{"formula": "1T-TiS₂", "xc": "RPBE", "remark": "it relaxed far from the starting structure", "formation energy [eV/atom]": -1.25, "experiment": "formation enthalpy -1.406 eV/atom (hexagonal, 298 K)"}
{"formula": "orthorhombic K₃SbS₄", "xc": "DFT (r2SCAN)", "volume [Å³/atom]": 29.4, "experiment": "volume 29.12 Å³/atom (diffraction)"}
{"formula": "RbClO₃", "sg": "R3m", "xc": "optB86b-vdW", "remark": "without LO-TO splitting", "highest zone-center phonon [cm-1]": 879}
{"formula": "layered perovskite Sr2RuO4", "sg": "I4/mmm", "xc": "r2SCAN0", "formation energy [eV/atom]": -2.40}
{"formula": "GdAlO₃ perovskite", "xc": "PBE+D3", "remark": "of the electrons alone, at long wavelengths", "refractive index": 2.13, "birefringence": 0.0324}
{"formula": "alpha-KNO3", "sg": "Pnma", "xc": "r2SCAN0", "calculated band gap [eV]": 6.26}
{"formula": "chalcopyrite AgGaS₂", "sg": "I4̄2d", "xc": "RPBE", "volume [Å³/atom]": 23.1, "experiment": "volume 21.30 Å³/atom (diffraction)"}
{"formula": "Zr3Al", "sg": "Pm-3m", "xc": "SCAN", "formation energy [eV/atom]": -0.31}